Computed values

At the MACE-MPA-0 (machine-learned potential) level, HfZrZn12In2 [I4/mmm] shows a cell volume per atom of 17 Å³ per atom. According to DFT (PBEsol), Au2Nb [P6/mmm, No. 191] (biaxially strained by -3% in the (11-20) plane) has a cell volume per atom of 16 Å³ per atom. Measurements on unstrained Au2Nb (P6/mmm) find a volume of 16.69 Å³/atom (diffraction). At the r2SCAN+D3(BJ) level, Sn2PtS3Se3 [P3m1] (+0.5% uniaxial strain along [1-100]) shows a cell volume per atom of 23 Å³ per atom. At the MACE-MPA-0 (machine-learned potential) level, InS2 [P-3m1] shows a cell volume per atom of 22 Å³ per atom. At the DFT (PBEsol) level, Al3MgEu [I-4m2, No. 119] shows a cell volume per atom of 22 Å³ per atom. According to DFT (PBEsol), Ga3Zn4AgY2 [P-4m2, No. 115] has a cell volume per atom of 18 Å³ per atom. According to r2SCAN meta-GGA, AlRuKH6 [P312, No. 149] has a cell volume per atom of 11 Å³ per atom. At the DFT (PBEsol) level, Al2CoIr [P4/mmm, No. 123] (biaxially strained by +3% in the (001) plane) shows a cell volume per atom of 13 Å³ per atom.